Computed values

Within TM, CdHgZn2Se4 (P3m1) is found to have a formation energy from the elements of -0.4 eV per atom.
Within r2SCAN meta-GGA, Sc₃Ag₂Zn (P4/mmm) is found to have a formation energy from the elements of -0.3 eV per atom.
FrCs₃Br₄ (Cmmm) was studied in PET-MAD-S 1.6 (machine-learned potential), where its formation energy from the elements equals -2.1 eV per atom.
ReAlB4 (P6/mmm) was studied in MS-PBEl, where its formation energy from the elements equals 0.1 eV per atom.
Ra₄SrO₅ (I4/m) was studied in HSE06 hybrid DFT (remark: doubtful: it includes the strain energy of another functional's geometry), where its formation energy from the elements equals -2.4 eV per atom.
CdAlBiS (R3m) was studied in r²SCAN+rVV10 (remark: doubtful: it includes the strain energy of another functional's geometry), where its formation energy from the elements equals -0.4 eV per atom.
BaLa₂Ir (R3m) was studied in MS-B86bl, where its formation energy from the elements equals -0.4 eV per atom.
Within PET-MAD-S 1.6 (machine-learned potential), Li2ZnF4 (I4/mmm) is found to have a formation energy from the elements of -2.7 eV per atom.
Within r²SCAN+rVV10, BaPt₂In (R3̄m) is found to have a formation energy from the elements of -0.8 eV per atom.
Sn₃Ge₁₁ (R3m) was studied in PET-OMAD-S (machine-learned potential), where its formation energy from the elements equals 0.0 eV per atom.
Within PET-OMat-S (machine-learned potential), ordered In₀.₆Al₀.₄As (I4̄m2) is found to have a formation energy from the elements of -0.3 eV per atom.
Au₃Pd (Pmm2) was studied in DFT-LDA (remark: doubtful: it includes the strain energy of another functional's geometry), where its formation energy from the elements equals 0.0 eV per atom. Experiment gives Au3Pd (alloy, Fm-3m) a formation enthalpy of -32 kJ/mol (298 K, direct reaction calorimetry).
Ca₄TiN₄ (P1̄) was studied in r²SCAN+rVV10, where its formation energy from the elements equals -1.4 eV per atom.
Within rev-vdW-DF2, Pt₂Pd₂Mg (Immm) (remark: doubtful: it includes the strain energy of another functional's geometry) is found to have a formation energy from the elements of -0.3 eV per atom.
KLiRbIrH₆ (F4̄3m) was studied in r2SCAN meta-GGA, where its formation energy from the elements equals -0.3 eV per atom.
Ag2ZnSnS4 (I-42m) was studied in DFT-LDA, where its formation energy from the elements equals -0.4 eV per atom.